InGa3Se3S (space group P3m1)
functional: PBE+D3(BJ)
computed maximum bandgap in the neighbourhood of the Fermi energy: 0.779 eV
computed energy of the lowest unoccupied state relative to the highest occupied state: 0.779 eV

MgZn3O4 (space group Pm-3m), Li_Zn, 1 in 12
functional: PBEsol+D3(BJ)+U
computed maximum bandgap in the neighbourhood of the Fermi energy: 2.165 eV
computed energy of the lowest unoccupied state relative to the highest occupied state: 0.000 eV
measured: Mg0.25Zn0.75O (alloy, wurtzite, P63mc): band gap = 3.8 eV (film, 300 K, optical absorption)

InGa4AlP6 (space group P3m1), neutral Vac_Ga (site 2 of 4), 36-atom cell
functional: HSE06 hybrid DFT
remark: doubtful: the moment doesn't fit the electron count, so bands are partly filled on this k-mesh
computed maximum bandgap in the neighbourhood of the Fermi energy: 1.117 eV
computed energy of the lowest unoccupied state relative to the highest occupied state: 0.000 eV
net μ_spin per cell: 2 Bohr magnetons
maximum site-projected spin moment: 0.321 Bohr magnetons

Zn3SeTe2 (space group P3m1)
functional: r2SCAN meta-GGA
computed maximum bandgap in the neighbourhood of the Fermi energy: 1.164 eV
computed energy of the lowest unoccupied state relative to the highest occupied state: 1.164 eV

Mg5Zn3O8 (space group R3m), F_O (site 3 of 8), 4.17% F
functional: DFT (PBE)
computed maximum bandgap in the neighbourhood of the Fermi energy: 1.928 eV
computed energy of the lowest unoccupied state relative to the highest occupied state: 0.000 eV

LaLuTa2O8 (space group C2), neutral La_Ta (site 1 of 2), 24-atom cell
functional: DFT (PBEsol)
computed maximum bandgap in the neighbourhood of the Fermi energy: 3.243 eV
computed energy of the lowest unoccupied state relative to the highest occupied state: 0.400 eV

CdHgI4 (space group P-4m2), Te_I (next to 2 Cd), 1 in 16
functional: PBE0
remark: doubtful
computed maximum bandgap in the neighbourhood of the Fermi energy: 1.872 eV

La4HfZr3O14 (space group R-3m), F_O (next to 2 Zr), 1 in 28
functional: HSEsol
computed maximum bandgap in the neighbourhood of the Fermi energy: 3.490 eV
computed energy of the lowest unoccupied state relative to the highest occupied state: 1.512 eV
net μ_spin per cell: 1 Bohr magnetons
maximum site-projected spin moment: 0.084 Bohr magnetons

In3Ga2AlP6 (space group P3m1), neutral P vacancy (site 2 of 6), 36-atom cell
functional: PBE0
remark: doubtful
computed maximum bandgap in the neighbourhood of the Fermi energy: 0.756 eV
net μ_spin per cell: 1 Bohr magnetons
maximum site-projected spin moment: 0.101 Bohr magnetons

zinc-blende BeSe, P_Se, 1 in 27
functional: DFT (PBEsol)
remark: doubtful: the moment doesn't fit the electron count, so bands are partly filled on this k-mesh
computed maximum bandgap in the neighbourhood of the Fermi energy: 2.275 eV
computed energy of the lowest unoccupied state relative to the highest occupied state: 0.000 eV
measured: undoped BeSe (F-43m): band gap = 4.0 eV

Ga2AlN3 (space group P3m1)
functional: DFT-LDA
computed maximum bandgap in the neighbourhood of the Fermi energy: 2.289 eV
computed energy of the lowest unoccupied state relative to the highest occupied state: 2.289 eV
measured: Ga2AlN3 (alloy, P63mc): band gap = 4.09 eV (film, photoluminescence peak)

AlInGa2O6 (space group R3), neutral Vac_O (site 1 of 2), 40-atom cell
functional: DFT-LDA
computed maximum bandgap in the neighbourhood of the Fermi energy: 2.014 eV
computed energy of the lowest unoccupied state relative to the highest occupied state: 2.014 eV

YLuF6 (space group P2/m), Zr_Y, 1 in 4
functional: DFT (PBE)
computed maximum bandgap in the neighbourhood of the Fermi energy: 5.737 eV
computed energy of the lowest unoccupied state relative to the highest occupied state: 0.184 eV

GaAl3N4 (space group Pmn21), neutral Al_Ga, 32-atom cell
functional: HSE06@PBE
computed maximum bandgap in the neighbourhood of the Fermi energy: 4.979 eV
computed energy of the lowest unoccupied state relative to the highest occupied state: 4.979 eV
measured: Al0.75Ga0.25N (alloy, wurtzite, P63mc): band gap = 5.25 eV (film, 300 K, deep-UV photoluminescence)

beta-Si3N4 (space group P63/m), O_N (site 2 of 2), 12.5% O
functional: PBE+D3(BJ)
computed maximum bandgap in the neighbourhood of the Fermi energy: 3.831 eV
computed energy of the lowest unoccupied state relative to the highest occupied state: 0.000 eV
measured: undoped Si3N4 (amorphous): band gap = 5.0 eV (stoichiometric)

Bi3SbSe2Te4, nanosheet
functional: HSE06@PBE
computed maximum bandgap in the neighbourhood of the Fermi energy: 1.399 eV
computed energy of the lowest unoccupied state relative to the highest occupied state: 1.399 eV

InGaAl2Se6 (space group R3), neutral Vac_Se (site 1 of 2), 30-atom cell
functional: DFT (PBEsol)
computed maximum bandgap in the neighbourhood of the Fermi energy: 0.625 eV
computed energy of the lowest unoccupied state relative to the highest occupied state: 0.625 eV

Mg2CdZnO4 (space group P4/mmm)
functional: HSEsol
computed maximum bandgap in the neighbourhood of the Fermi energy: 1.736 eV
computed energy of the lowest unoccupied state relative to the highest occupied state: 1.736 eV

ZrO2 (space group Pca21), S substituting for O (3-fold site), 1 in 16
functional: HSE06@PBE
computed maximum bandgap in the neighbourhood of the Fermi energy: 4.575 eV
computed energy of the lowest unoccupied state relative to the highest occupied state: 4.575 eV
measured: undoped ZrO2 (P21/c): band gap = 5.5 eV

Ta2O5 (space group Cmmm), Nb_Ta, 1 in 8
functional: HSE06@PBE
computed maximum bandgap in the neighbourhood of the Fermi energy: 3.887 eV
computed energy of the lowest unoccupied state relative to the highest occupied state: 3.887 eV
measured: undoped Ta2O5 (phase not stated): band gap = 3.9 eV

Ge2SiN4 (space group Cc), neutral Si_Ge (site 2 of 2), 28-atom cell
functional: HSE06 hybrid DFT
computed maximum bandgap in the neighbourhood of the Fermi energy: 4.086 eV
computed energy of the lowest unoccupied state relative to the highest occupied state: 4.086 eV

SbAsO4, nanosheet
functional: HSE06@PBE
computed maximum bandgap in the neighbourhood of the Fermi energy: 5.124 eV
computed energy of the lowest unoccupied state relative to the highest occupied state: 5.124 eV

GeSi2O6 (space group C2)
functional: PBE0@PBE
computed maximum bandgap in the neighbourhood of the Fermi energy: 7.468 eV
computed energy of the lowest unoccupied state relative to the highest occupied state: 7.468 eV

Cd5SeTe4 (space group R3m)
functional: PBEsol0
computed maximum bandgap in the neighbourhood of the Fermi energy: 1.696 eV
computed energy of the lowest unoccupied state relative to the highest occupied state: 1.696 eV
measured: Cd5SeTe4 (alloy, F-43m): band gap = 1.43 eV (photoluminescence)